First-principles data

- monoclinic IrZn intermetallic (C2/m), nonmagnetic calculation: r2SCAN meta-GGA V/N 13.9 Å³ per atom
- chair graphane (CH): r2SCAN meta-GGA V/N 6.8 Å³ per atom
- cubic magnesium zinc sulfide (MgZn₃S₄) (P4̄3m): r2SCAN meta-GGA V/N 20.3 Å³ per atom
- monoclinic lanthanum tantalum oxide (LaTa₃O₉) (P2₁/m): r2SCAN meta-GGA V/N 13.2 Å³ per atom; vs observed: LaTa3O9 (Pnma): volume 12.11 Å³/atom (diffraction)
- monoclinic BaPd₂GeSi (Cc): r2SCAN meta-GGA V/N 22.4 Å³ per atom
- rhombohedral cesium platinum indium antimonide (Cs₂Pt₃In₄Sb) (R3̄m): r2SCAN+rVV10 V/N 28.9 Å³ per atom
- trigonal Si₂O(BO₃)₂ (P321): r2SCAN meta-GGA V/N 15.4 Å³ per atom
- monoclinic cesium indium oxide (Cs₃InO₃) (C2/m): r2SCAN meta-GGA V/N 25.3 Å³ per atom